Formula; Space group; Case; expt.; Functional; Remark; Result
tetragonal TlMgRbF4; I4mm, tetragonal; (001) plane strained biaxially by -2.4%; -; PBE0+SOC; -; theoretical band gap 5.60 eV
Ba2ZrSnO6; Fm-3m; at 2 GPa; BaZr0.5Sn0.5O3 (alloy, Pm-3m) at ambient pressure: band gap 4.2 eV (UV-vis diffuse reflectance at room temperature); optB88-vdW; -; theoretical direct gap E_g,dir 4.085 eV
CsKIn2Pb2; P4mm; +1.12% shear strain between [100] and [001]; -; DFT (r2SCAN); -; theoretical band gap 0.00 eV
CsLaPbF6; P3; -; -; DFT (r2SCAN); -; total (electronic + ionic) dielectric constant 17.6
monoclinic ScYGe2O7; C2, monoclinic; -; -; MACE-MPA-0+D3(BJ) (machine-learned potential); -; formation energy -2.80 eV atom⁻¹
rhombohedral GaCoLa2; R3m, rhombohedral; -; -; PET-OMat-S (machine-learned potential); without LO-TO splitting; highest phonon wavenumber at q = 0 (without LO–TO splitting) 208 1/cm
trigonal Cd2BeTe3; P3m1, trigonal; (0001) plane strained biaxially by -2.4%; -; DFT-PBEsol; -; "energy relative to the unstrained structure 8.362 meV per atom; average in-plane stress (tensile positive) -1.907 GPa"
Hf3Fe2Ni; P4/mmm; +2% uniaxial strain along [100]; -; hybrid DFT (HSE06); -; theoretical band gap 0.00 eV
tetragonal ordered HgS0.5Te0.5; P-4m2, tetragonal; (001) plane strained biaxially by +2%; -; hybrid DFT (HSE06); -; "energy relative to the unstrained structure 3.228 meV per atom; average in-plane stress (tensile positive) 0.893 GPa"
monoclinic WYMgSrO6; Cm, monoclinic; -; -; DFT (r2SCAN); -; formation energy -2.88 eV atom⁻¹
tetragonal MoW2Ta2; I4mm, tetragonal; ε_[100] = +3%, uniaxial; -; DFT-PBEsol; -; "DOS near E_F (about ±0.2 eV) 0.501 states/eV per atom; energy relative to the unstrained structure 14.96 meV per atom; uniaxial stress (+ tensile, − compressive) 9.501 GPa"
cubic RhAsTe; P2_13, cubic; -; -; PET-OMAD-S (machine-learned potential); -; "Voigt–Reuss–Hill shear modulus 65.88 GPa; Hill Young's modulus E_H 167.6 GPa; C11 235.2 GPa; C12 66.32 GPa; C44 55.77 GPa; polycrystalline Poisson's ratio ν (Hill average) 0.272"